DFT results

1. Rb2Co2Si2O7 (space group P-31m): PBE+U formation energy -2.18 eV/atom
2. orthorhombic In2Sc2YN5 (space group Imm2), biaxial ε∥ = +0.8%, (001) plane: DFT (PBEsol) (remark: without LO-TO splitting) highest zone-center phonon 588 cm-1
3. ordered W0.5Mo0.5S2, ultrathin sheet, biaxial in-plane strain ε = -0.75%: HSE06 hybrid DFT ionization potential 6.21 eV
4. monoclinic PdCoTe4 (space group P2/m), under biaxial strain of -2.4% in the (001) plane, other dimensions fixed: PET-OMat-S (machine-learned potential) energy relative to the unstrained cell 9.486 meV/atom, mean in-plane stress, positive in tension -2.784 GPa
5. cubic silicon (space group Ia-3), under an applied pressure of 3 GPa: SCC-DFTB (tight binding) (remark: without LO-TO splitting) highest zone-center phonon 481 cm-1 [expt.: Si (diamond, Fd-3m) at ambient pressure: highest zone-centre phonon = 521 cm⁻¹ (Raman scattering)]
6. orthorhombic Hf2BiKO6 (space group Pmm2), under an applied pressure of 2.5 GPa: PET-OMAD-S+D3(BJ) (machine-learned potential) volume 13.4 Å³/atom
7. lead-tin yellow type I (Pb2SnO4) (space group P4_2/mbc): HSE06@PBE calculated smallest direct gap 3.188 eV
8. tin monoxide, ultrathin sheet, -1.5% uniaxial strain along the shortest lattice vector: DFT (PBEsol) (remark: doubtful) hole mass (harmonic mean over directions) 3.933 m_e
9. Al4PAs2Sb (space group P3m1): SevenNet-0 (machine-learned potential) (remark: without LO-TO splitting) highest zone-center phonon 411 cm-1
10. orthorhombic VRuO4 (space group Cmmm): DFT (PBEsol) (remark: doubtful: it includes the strain energy of another functional's geometry) formation energy -1.77 eV/atom
11. tetragonal RuTiSr2O6 (space group I4/m), biaxial ε∥ = -0.8%, (001) plane: DFT (PBEsol) (remark: doubtful: the run may have ended in a false, metastable or unconverged electronic or spin state) magnetic moment 0.00 μB/atom
12. scandium(III) telluride, ultrathin sheet: DFT (PBEsol) electron effective mass 0.45 m_e
13. tetragonal Zn2Au (space group I4/mmm), constrained to the AuCu2 lattice: DFT (PBEsol) density of states within about 0.2 eV of the Fermi level 0.195 states/eV per atom, mean Fermi velocity 12.51 10⁵ m/s
14. hcp Al (space group P63/mmc), -2.4% biaxial strain in the (0001) plane: DFT (PBE) density of states within about 0.2 eV of the Fermi level 0.415 states/eV per atom, mean in-plane stress, positive in tension -3.321 GPa
15. Ga2InN3 (space group P-3m1): DFT (PBEsol) density 7.842 g/cm³, mean distance to the nearest neighbour 2.160 Å, lattice constant a 3.087 Å, lattice constant c 7.601 Å, mean distance from the Ga site to its 6 nearest neighbours 2.142 Å
16. tetragonal AlNiCo (space group I4mm), uniaxially strained by +3% along [110]: DFT (PBEsol) calculated band gap 0.00 eV
17. hexagonal CrMoS4 (space group P-6m2), biaxial ε∥ = +1.2%, (0001) plane: PBE+D3(BJ) strain normal to the (0001) plane -0.424 %
18. AlB3N4 (space group Amm2): rVV10 lattice constant a 2.651 Å, lattice constant b 13.18 Å, lattice constant c 9.426 Å, density 2.328 g/cm³, mean distance to the nearest neighbour 1.518 Å
19. cubic calcium fluoride (space group Fm-3m), biaxial ε∥ = +1%, (001) plane: DFT (PBE) volume 14.1 Å³/atom [expt.: unstrained CaF2 (Fm-3m): volume = 13.59 Å³/atom (298 K, diffraction)]
20. rhombohedral barium hexafluorostannate (space group R-3): DFT (PBE) electron effective mass 0.77 m_e
21. cubic SrTiO3 (space group Pm-3m), at 12 GPa: DFT (PBEsol) (remark: without LO-TO splitting) highest zone-center phonon 604 cm-1 [expt.: SrTiO3 (cubic perovskite, Pm-3m) at ambient pressure: highest zone-centre phonon = 546 cm⁻¹ (earlier experimental reports)]
22. rutile TiO2 (space group P42/mnm), +0.5% biaxial strain in the (001) plane: HSE06 hybrid DFT calculated smallest direct gap 3.388 eV [expt.: unstrained TiO2 (rutile, P42/mnm): smallest direct gap = 3.2 eV]
23. trigonal GeBi3SbSe7 (space group P3m1): r2SCAN+rVV10 electron effective mass 0.17 m_e
24. RuCo2Si6 (space group P-3m1), +1% biaxial strain in the (11-20) plane: r2SCAN meta-GGA volume 13.4 Å³/atom